First-principles data

crystal & symmetry & method & remark & result & expt. \\
\hline
platinum boride PtB & R-3m, #166 & r²SCAN+D4 & - & shear elastic modulus 68 GPa; Young's modulus 183 GPa & - \\
MnRhZn6 & P4/mmm & r²SCAN, for the best-conducting or the mean polarisation & above a zero of ε1 at 2.91 eV that is too damped to count & first plasmon energy Ep (best-conducting or mean polarisation) 14.43 eV & - \\
CaMgSn intermetallic & Pnma, #62 & r²SCAN & - & volume per atom 26.9 Å³/atom & volume 26.68 Å³/atom (diffraction) \\
Rb2Cu9CdV6O26 & Pm, #6 & r²SCAN+U & the magnetic order is undecided & maximum on-site magnetic moment 0.73 Bohr magnetons; net magnetization 0.02 T; magnetic energy difference ΔE = E_other − EFM (lowest-energy other order) -8 meV per magnetic atom & - \\
Ti2CuIn & I4/mmm & r²SCAN & - & heat of formation -0.19 eV per atom & - \\
Ag2ZnSiO4 & Pc, #7 & HSE06, with r²SCAN's spin-orbit correction & - & calculated photodiode band gap 2.17 eV & - \\
Sc2Pd & Fd-3m & r²SCAN+rVV10 & - & bulk modulus B0 98 GPa & - \\
Sr3TaAs3O & Pnma, #62 & r²SCAN+rVV10 & - & lattice thermal conductivity along the a axis at room temperature from the Boltzmann transport equation with r2SCAN 4.30 W/m-K; lattice thermal conductivity along the b axis at room temperature (BTE, r2SCAN) 3.92 W/m-K; lattice thermal conductivity along [001] at room temperature obtained by solving the BTE with r2SCAN force constants 2.31 W/m-K; phonon mean free path at which the normalized cumulative κL reaches 0.5 (BTE with r2SCAN, T = 300 K) 34.5 nm; isotropic average of the lattice thermal conductivity tensor at room temperature without isotopic disorder (phonon Boltzmann equation, r2SCAN meta-GGA) 3.53 W/m-K; four-phonon contribution to the total scattering rate of heat-carrying phonons at room temperature (BTE, r2SCAN) 5.8 % & - \\